Computed values

formula & symmetry & method & remark & result & expt. \\
\hline
GaAlSb2 & R3m & HSE06 & - & calculated E$_{g}$ (direct) 0.99 eV & - \\
KOCN & P-3m1 & HSE06 & - & calculated E$_{g}$ (direct) 5.69 eV & - \\
AgBiO2 & R-3m & HSE06 & - & calculated E$_{g}$ (direct) 3.02 eV; theoretical density 7.87 g/cm3 & - \\
LaI$_{3}$ & Cmcm & r²SCAN+rVV10 & - & calculated E$_{g}$ (direct) 2.39 eV & - \\
AlRhO$_{3}$ & P6$_{3}$/mmc & HSE06 & - & calculated E$_{g}$ (direct) 3.87 eV & - \\
KMgBi & P4/nmm & HSE06 & - & calculated E$_{g}$ (direct) 1.05 eV & band gap = 0.02 eV (single crystal, 5.2 K, scanning tunnelling spectroscopy) \\
PbBr$_{2}$ & Pnnm & r2SCAN & - & calculated E$_{g}$ (direct) 3.11 eV & PbBr2 (Pnma): band gap = 4.23 eV (from exciton spectrum) \\
MgIn2Se4 & P-1 & HSE06 & - & calculated E$_{g}$ (direct) 2.02 eV & - \\
Cs$_{2}$CF$_{6}$ & Fm-3m & HSE06 & - & calculated E$_{g}$ (direct) 7.91 eV; theoretical density 3.80 g/cm3; energy above the lowest-energy combination of other phases 427 meV per atom & - \\
Ca$_{2}$LuBiO$_{6}$ & R-3 & HSE06 & - & calculated E$_{g}$ (direct) 3.99 eV & - \\
Cs$_{2}$SiCl$_{4}$ & Cm & r2SCAN & - & calculated E$_{g}$ (direct) 2.88 eV & - \\
Rb2MoO3F2 & Pm & HSE06 & - & calculated E$_{g}$ (direct) 5.19 eV & - \\
ThNBr & P4/nmm & HSE06 & - & calculated E$_{g}$ (direct) 3.79 eV & - \\
AgWO$_{3}$(OH)·H$_{2}$O & P2$_{1}$ & HSE06 & - & calculated E$_{g}$ (direct) 3.08 eV & - \\
bazirite (BaZrSi$_{3}$O$_{9}$) & - & HSE06 & - & calculated E$_{g}$ (direct) 6.64 eV & - \\
LaBiMoO6 & Pcca & r2SCAN & - & calculated E$_{g}$ (direct) 2.77 eV & - \\
K$_{2}$PdC$_{2}$ & P-3m1 & HSE06 & - & calculated E$_{g}$ (direct) 2.29 eV & smallest direct gap = 2.55 eV (powder, diffuse reflectance) \\
Ba$_{3}$(BO$_{3}$)P & P6$_{3}$/mmc & HSE06 & - & calculated E$_{g}$ (direct) 2.52 eV & - \\
Ag$_{3}$GaBr$_{2}$Cl$_{4}$ & P31m & HSE06 & - & calculated E$_{g}$ (direct) 3.34 eV & - \\
GaSe & P2/m & HSE06 & - & calculated E$_{g}$ (direct) 2.04 eV & GaSe (ε, P-6m2): smallest direct gap = 2.03 eV (single crystal, 300 K, from excitonic lineshape fit to absorption edge, E perpendicular to c, optical absorption) \\
Li$_{2}$Si$_{3}$B$_{2}$O$_{10}$ & C2 & HSE06 & - & calculated E$_{g}$ (direct) 8.15 eV & - \\
Rb$_{2}$TiOCl$_{4}$ & P4mm & HSE06 & - & calculated E$_{g}$ (direct) 4.62 eV & - \\
WO2F2 & Fmm2 & HSE06 & - & calculated E$_{g}$ (direct) 5.45 eV & - \\
NaDyTi$_{2}$O$_{6}$ & Pmn2$_{1}$ & HSE06 & 4f levels left out & calculated E$_{g}$ (direct) 4.14 eV & - \\